First-principles data

According to r2SCAN+U+rVV10, ZnNiO₂ [P4/mmm, No. 123] has a volume of 9.3 A^3/atom. According to r2SCAN+rVV10, Li6PdBr8 [Fm-3m] has a volume of 21.4 A^3/atom. At the r²SCAN level, Pd2Sb [Pnma] shows a volume of 17.5 A^3/atom. According to r²SCAN, YIr₃B₂ [P6/mmm, No. 191] has a volume of 13.4 A^3/atom. As measured, YIr3B2 (C2/m) has a volume of 13.18 Å³/atom (diffraction). According to r2SCAN+U, Ca₄VO₅ [R-3m, No. 166] has a volume of 12.9 A^3/atom. According to r2SCAN+rVV10, TlCu₂Br₃ [Cmcm, No. 63] has a volume of 26.0 A^3/atom. According to HSE, NaHF₂ [I4/mcm, No. 140] has a volume of 9.9 A^3/atom. In the lab, NaHF2 (R-3m) shows a volume of 11.98 Å³/atom (diffraction). At the r²SCAN level, UN [P6₃/mmc, No. 194] (spin polarization neglected) shows a volume of 14.3 A^3/atom. When UN (Fm-3m) is measured, the volume is 14.62 Å³/atom (diffraction). At the r2SCAN+U level, Fe(SO4)F2 [P4/n] shows a volume of 15.0 A^3/atom. According to r²SCAN, Ba2AgWO6 [C2/m] has a volume of 14.6 A^3/atom. At the r²SCAN level, Cs₃YO₃ [C2/m, No. 12] shows a volume of 27.0 A^3/atom. At the r2SCAN+U level, Fe4Ta2O9 [C2] shows a volume of 11.3 A^3/atom. According to GGA-PBE, Nb₃Ni₉Al₄ [Pm-3m, No. 221] has a volume of 13.0 A^3/atom. According to GGA-PBE, La2CBr2 [Ibam] has a volume of 29.7 A^3/atom. According to vdW-DF-cx, MgCl₂ [P-62m, No. 189] has a volume of 21.8 A^3/atom. In the lab, MgCl2 (P-3m1) shows a volume of 22.68 Å³/atom (diffraction). According to r²SCAN, SrB₂O₃F₂ [P2₁2₁2₁, No. 19] has a volume of 9.9 A^3/atom. According to r2SCAN+rVV10, Nb₂W₃S₂ [I4/mmm, No. 139] has a volume of 16.5 A^3/atom. According to r²SCAN, Mg3Be2Zr2N6 [R-3m] has a volume of 10.1 A^3/atom. According to r²SCAN, KIr₂Si₂ [I4/mmm, No. 139] has a volume of 18.5 A^3/atom. At the HSE06+D3 level, FeOCl-type ZrNCl shows a volume of 18.9 A^3/atom. In the lab, ZrNCl (R-3m) shows a volume of 17.29 Å³/atom (diffraction). According to r2SCAN+rVV10, Ba2SbO4 [I4/mmm] has a volume of 17.0 A^3/atom. According to r²SCAN, TlCdF₃ [Amm2, No. 38] has a volume of 17.2 A^3/atom. According to GGA-PBE, CuAuF₅ [P-1, No. 2] has a volume of 15.0 A^3/atom. When it is measured, the volume is 13.74 Å³/atom (diffraction). According to r2SCAN+U, CuFeI₄ [I-4, No. 82] has a volume of 37.4 A^3/atom.